Computed values

1. Pd5Pb2Ge (Pbam, orthorhombic): r²SCAN average volume per atom 17.7 Å^3/atom
2. CuAu6Al2 (P-62m): r²SCAN crystallographic density Dx 14.81 g/cm³, E_coh 3.71 eV atom⁻¹, electronic DOS g(EF) 0.193 per eV per atom
3. CuTe (F-43m, cubic), (110)-oriented surface, slab: large: r²SCAN r²SCAN adsorption energy of H 0.26 eV, r²SCAN adsorption energy of CO -0.49 eV, difference in adsorption energy (H minus CO) at the r2SCAN level 0.74 eV
4. NaWO3 (Cmcm): r²SCAN magnetic moment 0.00 μ_B/atom
5. Ba2CaO2I2 (I4/mmm): HSEsol magnetic moment 0.00 μ_B/atom
6. RuAl2 (I4/mmm, tetragonal): r²SCAN theoretical VBM–CBM gap 0.00 eV; vs expt.: RuAl2 (Fddd): band gap = 0.3 eV (polycrystal, 95% dense, Arrhenius fit of resistivity above 500 K)
7. TiSn3O8 (P2): r2SCAN+rVV10 theoretical Eg^dir 3.34 eV
8. K2B4C5N3 (Amm2, orthorhombic): r2SCAN+rVV10 average volume per atom 15.6 Å^3/atom
9. Li2HfSe3 (C2/m, monoclinic): r²SCAN shear elastic modulus 29 GPa, E 71 GPa
10. TaPd24Cu2Zn10Al11 (P-3m1, trigonal): r²SCAN formation energy per atom -0.68 eV atom⁻¹
11. ordered In0.5Ga0.5F2 (Pnma, orthorhombic): r²SCAN crystallographic density Dx 5.00 g/cm³, formation energy ΔEcp relative to the most competing phases -7 meV atom⁻¹, E_coh 3.99 eV atom⁻¹
12. Y6Ge4SiTe (Cmcm, orthorhombic): r²SCAN magnetic moment 0.00 μ_B/atom